Simulation summary

compound, space group, system, theory, result, experimental value
Pr2Pt4Zn3, No. 64, -, r2SCAN+rVV10, volume 18 Å³/atom, -
ThFe3Al2, No. 65, -, r2SCAN, bulk modulus 108 GPa, -
K16LuBi7Cl40, Cm, -, HSEsol, theoretical band gap 4.5 eV, -
AgPd2F5, No. 12, -, r2SCAN, largest atomic moment 1.36 μB; magnetisation 0.00 T, -
PrAuIn, P-62m, (11-21) surface, RPBE, adsorption energy of H by RPBE -0.324 eV; adsorption energy of CO by RPBE -0.70 eV; adsorption energy of H less that of CO by RPBE 0.38 eV, -
Ir3Sn4, Pnma, (201) surface, r2SCAN, work function 4.5 eV, -
HfTa2C3, No. 71, -, r2SCAN, adsorption energy of H by r2SCAN 0.186 eV, -
MgAu7, Fm-3m, -, r2SCAN+rVV10, bulk modulus 150 GPa, -
sigma-Ni2P2O7, P21/c, -, r2SCAN+U, net moment 0.0 μB/atom, -
IrMoO6, P21/c, "neutral O vacancy, O-rich", r2SCAN, defect formation energy 1.5 eV, -
Sr2BiVO6, No. 36, -, HSE06, theoretical least direct gap 4.25 eV; density 5.27 g/cm³; energy above competing phases -15 meV/atom, -
BaSn(AsO4)2, No. 12, -, r2SCAN, net moment 0.0 μB/atom, -
Zr2TiN3, P-3m1, -, r2SCAN, net moment 0.0 μB/atom, -
Bi3NbO7, No. 20, Na interstitial defect, "the study of a defect (r2SCAN, against HSE06's band edges, with one trapped carrier's self-interaction removed)", "defect's formation energy in mid-gap, under the growth that favours it 1.26 eV; interstitial's formation energy in mid-gap, from its element -0.88 eV", -
Fe5Ir, No. 65, -, r2SCAN, volume 12 Å³/atom, -
ErCu4Au, F-43m, (100) surface, r2SCAN, adsorption energy of whole H2O in r2SCAN -1.01 eV, -
tetragonal perovskite barium titanate, -, Ti-site Ga, "r2SCAN, against HSE06's band edges", "defect's acceptor level, above the valence-band top 0.37 eV; defect's deepest level, from the nearer band edge 0.37 eV", -
perovskite DyVO3, -, -, r2SCAN+U, volume 11 Å³/atom, -
PbFCl-type bismuth oxybromide, -, -, r2SCAN+rVV10, shear modulus 28 GPa; Young's modulus 68 GPa, -
La2MgMoO6, No. 2, -, r2SCAN, shear modulus 59 GPa; Young's modulus 157 GPa, -
Cs2PbO2, No. 2, -, r2SCAN, energy of formation -1.4 eV/atom, -
Pb2ZrTiO6 (PZT 50/50), No. 99, -, r2SCAN, elongation of the equilibrium shape 1; mean surface energy of the equilibrium shape 0.893 J/m², -
CaEu2Zn, No. 123, -, r2SCAN+rVV10, bulk modulus 23 GPa, -
Sb2TeS2, No. 160, -, optB86b-vdW, net moment 0.0 μB/atom, -
(0001) Ti5Si3C surface, No. 193, -, PBEsol, work function 3.4 eV, -
(12-32) Y2ReAl3 surface, No. 166, -, r2SCAN+rVV10, surface energy 1.8 J/m2, -
ZnTc2O8 (zinc pertechnetate), No. 164, -, rev-vdW-DF2, net moment 0.0 μB/atom, -
CdGe2Te3, No. 71, -, r2SCAN+rVV10, volume 27 Å³/atom, -
Sr4Hf3TiO12, No. 229, -, r2SCAN+rVV10, net moment 0.0 μB/atom, -
Na2Mg(CO3)2, R-3, -, r2SCAN, volume 10 Å³/atom, volume = 10.54 Å³/atom (diffraction)
Sb2O2(SeO4), No. 15, -, HSE06, volume 16 Å³/atom, -
HgBeS2, I-42d, start: HSE06, GW (G₀W₀@HSE06), theoretical band gap 3.1 eV, -